First-principles data

compound, space group, case, lab value, method, remark, result
Au2Tl2I3Br5, "P1, no. 1", "ε_biax = +3% in the (001) plane, all other strains zero", -, r2SCAN+rVV10, without LO-TO splitting, highest zone-center phonon frequency 237 cm-1
α-arsenic triselenide, -, "-3% uniaxial deformation along [001], cell otherwise fixed", -, HSE06+D3(BJ), without LO-TO splitting, highest zone-center phonon frequency 295 cm-1
NbTi2Mo5, "I4/mmm, no. 139", -, -, GGA-PBEsol, -, bulk modulus 223 GPa
NaRbSeO4, "I-4, no. 82", -, -, GGA-PBEsol, without LO-TO splitting, highest zone-center phonon frequency 843 cm-1
Al3GaPAsSb2, "Amm2, no. 38", -, -, r2SCAN+D3(BJ), -, volume 24.9 Å³/atom
Zn3STe2, P3m1, -, -, r²SCAN, -, volume 25.5 Å³/atom
Ti2Hf2CN3, "Imm2, no. 44", -, -, RPA@r2SCAN, -, formation energy -1.60 eV/atom
Hf2Mo, "Cmcm, no. 63", lattice fixed to that of Ta2Mo, -, r²SCAN, -, lowest optical phonon at the zone centre (negative if imaginary) 77.38 cm⁻¹
Mg2SeTe, "P4/mmm, no. 123", -, -, WC, -, calculated smallest direct gap 0.947 eV
silicon carbide, "P3m1, no. 156", "ε_biax = +3% in the (11-20) plane, all other strains zero", "unstrained SiC (3C, F-43m): smallest direct gap = 6.0 eV (298 K)", HSE06, -, "calculated smallest direct gap 3.698 eV; energy relative to the unstrained cell 33.49 meV/atom; mean in-plane stress, positive in tension 16.39 GPa"
In2AlNAs2, I-4m2, -, -, r²SCAN, -, formation energy -0.24 eV/atom
LaYGaIn, "F-43m, no. 216", -, -, GGA-PBEsol, -, volume 25.7 Å³/atom
Zr2BTe, "R-3m, no. 166", -, -, GGA-PBEsol, -, formation energy -0.81 eV/atom
SnGeSSe, "R3m, no. 160", P = 0.5 GPa, -, SCAN, -, calculated smallest direct gap 0.398 eV
Zn5CdS4Te2, Cm, -, -, GGA-PBEsol, doubtful, static dielectric constant 10.6
Mg3BeTe4, "P-43m, no. 215", -, -, r2SCANh, -, calculated band gap 3.45 eV
La2Ni8AlSi, "Immm, no. 71", -, -, GGA-PBEsol, -, formation energy -0.51 eV/atom
D022 VNi3, I4/mmm, -, volume = 11.14 Å³/atom (diffraction), SevenNet-0 (machine-learned potential), -, volume 11.2 Å³/atom
LaNiCuGa, "R3m, no. 160", "ε_[1-100] = +3%, uniaxial", -, GGA-PBEsol, -, calculated band gap 0.00 eV
GaAlBSbP2, C2, -, -, r²SCAN, -, mean distance from P to its 4 nearest neighbours 2.266 Å; mean distance from Sb to its 4 nearest neighbours 2.513 Å
GaAl2As3, C2221, -, -, GGA-PBEsol, -, static dielectric constant 12.7
Sr2AlO4, "I4/mmm, no. 139", -, -, GGA-PBEsol, -, bulk modulus 123 GPa
InGa2Ge, "Pmmm, no. 47", -, -, SevenNet-l3i5 (machine-learned potential), -, lowest optical phonon at the zone centre (negative if imaginary) -25.74 cm⁻¹
NiAl2, "P-3m1, no. 164", -, -, SG4, -, "density of states within about 0.2 eV of the Fermi level 0.400 states/eV per atom; mean Fermi velocity 6.302 10⁵ m/s; Drude plasma energy (mean over directions) 6.321 eV; Drude plasma energy (in the basal plane) 6.322 eV; Drude plasma energy (along c) 6.320 eV; resistivity times mean free path, ρλ (mean over directions) 9.612 10⁻¹⁶ Ω m²"